Within r2SCAN, Al₃PAs₂ (C2) is found to have a computed minimum direct band gap of 1.815 eV. HgTl₂Se₂(010) surface (Pbam) (11.4 Å film) was studied in HSE06, where its computed minimum direct band gap equals 1.975 eV. Within HISS+SOC, a (11-20) film of MgCN₂ (about 8 Å thick, with Zn for the outermost Mg) is found to have a computed minimum direct band gap of 5.159 eV. ordered BeHg₀.₅Zn₀.₅S₂(010) surface (Cm) (3.7 Å film) was studied in HSE06, where its computed minimum direct band gap equals 4.042 eV. Within HSE06, La₂MgP₂(101) surface (P4/mbm) (10.6 Å film) is found to have a computed minimum direct band gap of 0.214 eV. A sheet of SbBO₃ (P-1) (4 layers) was studied in HSE06+D3(BJ), where its computed minimum direct band gap equals 4.816 eV. Within r2SCAN, Cu₂GeSe₂Te(100) surface (Imm2) (4.0 Å film) is found to have a computed minimum direct band gap of 0.629 eV. Within HSE06, AlGa₂NAs₂(010) surface (Cm) (3.7 Å film) is found to have a computed minimum direct band gap of 3.108 eV. Within HSE06, Hg₂CdSeTe₂(100) surface (Imm2) (4.5 Å film) is found to have a computed minimum direct band gap of 1.827 eV. InBi₃Te₆(010) surface (Cmc2₁) (7.6 Å film) was studied in LDA, where its computed minimum direct band gap equals 0.661 eV. A sheet of SbTeCl (P3m1) (2 layers) was studied in HISS+SOC, where its computed minimum direct band gap equals 0.942 eV and its hole effective mass (harmonic mean over directions) equals 1.155 mₑ. ordered ZrS₁.₅Se₀.₅ (C2/m) was studied in HSE03, where its computed minimum direct band gap equals 1.366 eV. CaSb₂O₄ (C2/m) was studied in rVV10, where its computed minimum direct band gap equals 2.789 eV. SnInI₃ (C2/m) was studied in r2SCAN, where its computed minimum direct band gap equals 1.665 eV. ordered In₀.₂Ga₀.₈As₀.₄Sb₀.₆(11-20) surface (R3m) (6.4 Å film) was studied in HSE06, where its computed minimum direct band gap equals 0.943 eV. The (010) surface of GaAlAsSb (Pmm2) (10.5 Å film) was studied in HSE06, where its computed minimum direct band gap equals 1.597 eV. The (001) surface of CaYAgS3 (P21/m) (8.8 Å film) was studied in HLE17, where its computed minimum direct band gap equals 2.047 eV. Within HSE12, a sheet of Hf2Zr2S7Se (Cm) (2 layers) (remark: doubtful: the k-mesh, or the interpolation on it, may be too coarse) is found to have a computed minimum direct band gap of 2.061 eV. CrS₂ (R3m) was studied in HSE06+D3, where its computed minimum direct band gap equals 1.482 eV and its hole effective mass (harmonic mean over directions) equals 1.484 mₑ. Bi₂CdK₄(11-20) surface (R-3m) (9.1 Å film) was studied in N12-SX, where its computed minimum direct band gap equals 0.609 eV. ordered MgS₀.₅Te₀.₅(110) surface (I-42d) (10.7 Å film) was studied in HSE06, where its computed minimum direct band gap equals 3.433 eV. Within HSE06, the (010) surface of Ga5P2Sb3 (Imm2) (10.3 Å film) is found to have a computed minimum direct band gap of 1.183 eV. In experiments on GaP0.40Sb0.60 (alloy, zinc blende, F-43m), the band gap is 1.04 eV (film, 300 K, spectroscopic ellipsometry). Within r2SCAN, ordered Cd₀.₆Zn₀.₄S₀.₂Se₀.₈(11-20) surface (R3m) (4.1 Å film) is found to have a computed minimum direct band gap of 2.482 eV. Within PBEsol, ZnMg₂Te₃(010) surface (Cc) (20.1 Å film) is found to have a computed minimum direct band gap of 2.069 eV. Pd₃K₂Te₄(001) surface (Fmmm) (13.5 Å film) was studied in optB88-vdW, where its computed minimum direct band gap equals 0.372 eV. A (010) film of BeHg4Te5 (about 9 Å thick (on the ordered crystal's own axes)) was studied in HSE12, where its computed minimum direct band gap equals 1.819 eV. Within HSE06@PBE, Li₂SiO₃(110) surface (Cmc2₁) (9.3 Å film) is found to have a computed minimum direct band gap of 5.885 eV. Within r2SCAN, ZnBaO₂(100) surface (Pnma) (9.0 Å film) is found to have a computed minimum direct band gap of 1.902 eV. Within HISS, a (010) film of HgCd₂Te₃ (about 14 Å thick ({110} on the underlying cubic axes)) is found to have a computed minimum direct band gap of 1.878 eV. The (10-10) surface of MgZn2F6 (P-31m) (13.3 Å film) was studied in HSE06, where its computed minimum direct band gap equals 6.928 eV. Within TASK, the (110) surface of Ge2Si (Cmc21) (11.8 Å film, hydrogen-capped) is found to have a computed minimum direct band gap of 2.025 eV. ordered In₀.₅Al₀.₅P₀.₅Sb₀.₅ (P3m1) was studied in HISS, where its computed minimum direct band gap equals 0.767 eV.